Calculated properties

NaLi2AsO4 in Pmn21 / the RPA on the volume (on PBEsol's orbitals) / volume by the RPA 11.50 Å³ per atom
BaMo3O10 in P21/c / DFT-r2SCAN / energy of formation -2.36 eV per atom
Ca2FePdO6 in P21/c / DFT-r2SCAN / bulk modulus 172 GPa
TiV2O4 in Fd-3m / r²SCAN+U / bulk modulus 181 GPa
LiGdZn2Ge2 in P63/mmc, (0001) slab / DFT-r2SCAN / surface energy 0.64 J/m²
Cr3PdN in P-4m2 / DFT-r2SCAN / net moment 0.00 μB per atom
CaCo4(TeO3)4Br2 in C2/c / r²SCAN+U+rVV10 / bulk modulus 43 GPa
ordered Ga0.5Al0.5O in R-3m / DFT-r2SCAN / net moment 0.00 μB per atom
LuAP (LuAlO3), (001) slab / DFT-r2SCAN / surface energy 1.88 J/m²
Y2CoRu3 in R-3m, (0001) slab / DFT-r2SCAN / surface energy 1.83 J/m²
Pr12Ni6Tl in Im-3, (111) slab, nonmagnetic calculation / DFT-r2SCAN / surface energy 0.94 J/m²
CsCa(N3)3·H2O in P-1 / diffusion Monte Carlo on cohesion (with LDA's fixed nodes) / cohesive energy by diffusion Monte Carlo 4.07 eV per atom
BaPo in Fm-3m, (100) slab / DFT-r2SCAN / surface energy 0.27 J/m²
BaSrSiSe4 in P21/m, (10-1) surface / r²SCAN+rVV10 / ionization potential 4.26 eV
NaPd5Si2 in Immm, (103) slab / DFT-r2SCAN / work function 4.47 eV
Sr2RuH6 in Fm-3m / DFT-r2SCAN / volume 12.2 Å³ per atom [expt.: volume = 12.19 Å³/atom (diffraction)]
DyZnAl in P63/mmc / DFT-r2SCAN (remark: 4f moments left out) / net moment 0.00 μB per atom
MnIr7 in Fm-3m / PBEsol+DMFT at 600 K with a fixed double counting, paramagnetic / paramagnet's gap by DMFT 0.0 eV / largest instantaneous local moment along one axis by DMFT 3.13 μB / paramagnet's largest lasting local moment along one axis by DMFT 2.70 μB
ScGaO3 in P63/mmc / DFT-HSE06 / theoretical least direct gap 4.82 eV
Bi5Al2O12 in C2/m / DFT-r2SCAN / volume 13.2 Å³ per atom
SrCaMgP2 in Cmc21 / r²SCAN+rVV10 / energy of formation -1.27 eV per atom
half-Heusler MgAgSb / DFT-r2SCAN / density 6.12 g/cm³ / energy above competing phases 20 meV/atom / cohesive energy 2.64 eV/atom / states at Fermi level 0.13 per eV per atom
Mg4Rh3Au in I4/mmm / DFT-r2SCAN / shear modulus 60 GPa / Young's modulus 155 GPa
Co4GaGe3 in R3, (01-12) slab / DFT-r2SCAN / surface energy 1.41 J/m²